At the GGA-PBE level, alpha-Zr (space group P63/mmc) (-1.2% uniaxial strain along [11-20]) shows a density of states within about 0.2 eV of the Fermi energy of 1.022 states/eV per atom. At the r²SCAN level, hexagonal cadmium telluride (under an applied pressure of 4.5 GPa) shows a cell volume per atom of 32.2 Å^3/atom. Experiment gives CdTe (F-43m) at ambient pressure a volume of 34.01 Å³/atom (diffraction). At the GGA-PBEsol level, ordered Mg0.5Zn0.5O (space group P3m1) (under uniaxial strain of +4.5% in the [0001] direction, other dimensions fixed) shows a calculated band-gap energy of 1.54 eV. Experimentally, Mg0.5Zn0.5O (alloy) has a band gap of 4.5 eV (film). At the PET-OMat-S (machine-learned potential) level, ordered Ga0.5Al0.5N (space group R-3m) (+2% (11-20) biaxial strain) shows a cell volume per atom of 9.4 Å^3/atom. According to LDA, cubic boron nitride (under an applied pressure of 4 GPa) has an electron effective mass m* of 0.38 mₑ. At the GGA-PBEsol level, WSiC2 (space group P-4m2) (on the lattice of TiSiC2) shows a calculated band-gap energy of 0.00 eV. At the HSE06@PBE level, Na2HgO2 (space group I4/mmm) shows a calculated min. direct gap of 3.186 eV. According to WC, LaRh2Ge2 (space group I4/mmm) has a density of states within about 0.2 eV of the Fermi energy of 0.553 states/eV per atom. At the GGA-PBE level, HfTa3C4 (space group P4/mmm) shows a density of states within about 0.2 eV of the Fermi energy of 0.308 states/eV per atom. According to WC, Nb (niobium) (space group Im-3m) has a density of states within about 0.2 eV of the Fermi energy of 1.485 states/eV per atom, a mean carrier speed at the Fermi energy of 5.721 10⁵ m/s, a Drude ħω_p (rms average over x, y and z) of 9.415 eV and an orientation-averaged ρλ product of 3.841 10⁻¹⁶ Ω m². In experiments on it, the plasma energy is 7.91 eV (from infrared Drude fit, optical) and the product of resistivity and mean free path is 3.7 10⁻¹⁶ Ω m² (the empirical constant of Goodman and Kuhn). According to r2SCAN+rVV10, PtCu2Al (space group Fm-3m) has a density of states within about 0.2 eV of the Fermi energy of 0.302 states/eV per atom and a mean carrier speed at the Fermi energy of 10.81 10⁵ m/s. At the r²SCAN level, rock-salt lanthanum monosulfide (space group Fm-3m) (-2.4% (001) biaxial strain) shows an ab-plane ρ × λ of 10.69 10⁻¹⁶ Ω m², a ρλ along the c-axis of 11.98 10⁻¹⁶ Ω m², a strain energy of 22.48 meV/atom and a half-trace of the in-plane stress tensor (compression negative) of -6.248 GPa. At the LDA level, rock-salt titanium carbide (space group Fm-3m) (under an applied pressure of 3 GPa) shows a calculated band-gap energy of 0.00 eV. At the LDA level, cristobalite-like boron phosphate (remark: doubtful) shows a hole effective mass (harmonic mean over directions) of 3.481 mₑ. At the GGA-PBEsol level, VMo3N4 (space group P-6m2) shows a lowest zone-centre optic mode frequency (negative when imaginary) of 117.8 cm^-1, a phonon-limited basal-plane resistivity at 300 K of 24.10 uOhm cm, a phonon-limited electrical resistivity ρ_c at 300 K of 36.12 uOhm cm, an EPC constant λ of 0.814 and an electron mean free path at 300 K of 3.627 nm. According to vdW-DF-cx, TaWMoIr (space group F-43m) has a density of states within about 0.2 eV of the Fermi energy of 1.036 states/eV per atom and a mean carrier speed at the Fermi energy of 3.611 10⁵ m/s. At the GGA-PBEsol level, ordered Ta0.5Nb0.5 (space group Pm-3m) (at the lattice parameters of TaMo) shows a mean nearest-neighbor separation of 2.768 Å and an average distance from the Nb site to its 8 nearest neighbors of 2.768 Å. At the GGA-PBEsol level, ilmenite-type magnesium metagermanate (space group R-3) shows a cell parameter a of 4.962 Å, a lattice parameter c of 13.76 Å, a density of 4.923 g cm⁻³, a mean nearest-neighbor separation of 1.902 Å, a shortest Ge–X distance (X in the first shell) of 1.872 Å and a largest Ge–ligand distance in the first coordination shell of 1.959 Å. Measurements on it find a = 4.933, c = 13.734 Å (ilmenite type, high-pressure phase) and a density of 4.97 g/cm³ (ilmenite). At the GGA-PBE level, CaF2 (space group Fm-3m) (-3% biaxial strain in the (001) plane, other dimensions held) shows a hole effective mass (harmonic mean over directions) of 1.892 mₑ, a strain energy of 16.18 meV/atom and a half-trace of the in-plane stress tensor (compression negative) of -6.562 GPa. At the PET-OMat-S (machine-learned potential) level, CaSiO3 (calcium metasilicate) (space group R-3c) shows a cell volume per atom of 14.2 Å^3/atom. In the lab, CaSiO3 (P-1) shows a volume of 13.36 Å³/atom (diffraction). According to GGA-PBEsol, BeCdSSe (space group P3m1) (-1.5% (0001) biaxial strain) has a hole effective mass (harmonic mean over directions) of 0.325 mₑ, a G_VRH of 27.01 GPa, an E_VRH of 71.51 GPa, a second-order elastic constant C11 of 92.14 GPa and a second-order elastic constant C12 of 46.64 GPa. According to r²SCAN, Ni2Ga3 (space group P-3m1) (ε_biax = +2% in the (0001) plane, all other strains zero) has a ρλ along the c-axis of 19.28 10⁻¹⁶ Ω m² and a half-trace of the in-plane stress tensor (compression negative) of 5.922 GPa. At the GGA-PBEsol level, spinel zinc indate (space group Fd-3m) shows a lowest zone-centre optic mode frequency (negative when imaginary) of 75.97 cm^-1, an orientation-averaged phonon thermal conductivity at 300 K of 17.82 W m-1 K-1 and an average lattice thermal conductivity of the isotopically pure crystal at 300 K of 18.01 W m-1 K-1. At the GGA-PBEsol level, NbMo5Pt2 (space group P-4m2) shows a lowest zone-centre optic mode frequency (negative when imaginary) of 75.05 cm^-1. According to SevenNet-l3i5 (machine-learned potential), SrNi2Ge2 (space group I4/mmm) has a cell volume per atom of 18.1 Å^3/atom. At the GGA-PBEsol level, Lu3PbC (space group Pm-3m) shows a density of 11.76 g cm⁻³, a mean nearest-neighbor separation of 2.555 Å, a cell parameter a of 4.718 Å and an average distance from the Lu site to its 2 nearest neighbors of 2.359 Å. According to PET-MAD-S 1.6 (machine-learned potential), Na2F (space group P-3m1) has a cell volume per atom of 19.8 Å^3/atom. At the r²SCAN level, perovskite-type LuRh3B shows a density of states within about 0.2 eV of the Fermi energy of 0.643 states/eV per atom. According to PET-OMat-S (machine-learned potential), Mo3Al (space group Immm) has a lowest zone-centre optic mode frequency (negative when imaginary) of 150.4 cm^-1. At the r²SCAN level, AlNbC2 (space group R-3m) shows a phonon-limited basal-plane resistivity at 300 K of 35.44 uOhm cm, a phonon-limited electrical resistivity ρ_c at 300 K of 56.20 uOhm cm, an EPC constant λ of 0.781 and an electron mean free path at 300 K of 5.410 nm. According to r²SCAN, RbW3 (space group Fm-3m) (remark: doubtful: it includes the strain energy of another functional's geometry) has a formation energy from the elements of 2.15 eV/atom. At the LDA level, SiC (space group P-6m2) shows a calculated min. direct gap of 1.773 eV. As measured, SiC (3C, F-43m) has a smallest direct gap of 6.0 eV (298 K).